Computed values

LaYTa2O8 in P2, #3, +4.5% shear, axes [010] and [100] | PBE | calculated lowest direct band-gap energy E_dir 4.189 eV
tetragonal scheelite BiVO4, relaxed from I41/a | PBE (remark: without LO-TO splitting) | maximum zone-center phonon frequency (no LO-TO splitting) 789 1/cm; vs measured: BiVO4 (monoclinic scheelite (clinobisvanite), C2/c): highest zone-centre phonon 826 cm⁻¹ (powder, Raman spectroscopy)
NbOCl3 in P42/mnm, -2.4% biaxial strain in the (001) plane | rev-vdW-DF2 | strain energy 3.794 meV atom⁻¹ | half-trace of the in-plane stress tensor (compression negative) -0.935 GPa
ScGa3N4 in P-6m2, #187 | PBE | mean atomic volume 12 Å³/atom
ZrTiO4 in Cmmm, #65, under biaxial strain of +1% in the (001) plane, other dimensions fixed | PBEsol | calculated lowest direct band-gap energy E_dir 2.213 eV; vs measured: unstrained ZrTiO4 (alloy, Pbcn): band gap 3.65 eV (diffuse reflectance at room temperature)
In3NPAs in P3m1, #156 | PBEsol | mean atomic volume 23 Å³/atom
HfZrSi2O8 in I-4m2, #119, [001] axis strained uniaxially by +1% | PET-OMat-S+D3(BJ) (machine-learned potential) | strain energy 1.252 meV atom⁻¹ | axial stress under uniaxial loading (tensile positive) 3.611 GPa
CoPt2RuSi4 in Pm, at 4.5 GPa | r2SCAN | mean atomic volume 14 Å³/atom
rhombohedral Bi | revPBE | mean atomic volume 38 Å³/atom; vs measured: volume 35.38 Å³/atom (diffraction)
W2IrNi in Pmm2, #25 | MACE-MPA-0 (machine-learned potential) | B0 309 GPa
TiMoAlC in P-3m1, #164, +3% biaxial strain parallel to (0001) | PET-OMat-S (machine-learned potential) | lowest q = 0 optical phonon frequency ν_opt (minus sign if imaginary) 87.78 1/cm
TaNbO5 in Pmm2, #25, +3.6% shear, axes [100] and [010] | rSCAN | calculated lowest direct band-gap energy E_dir 3.042 eV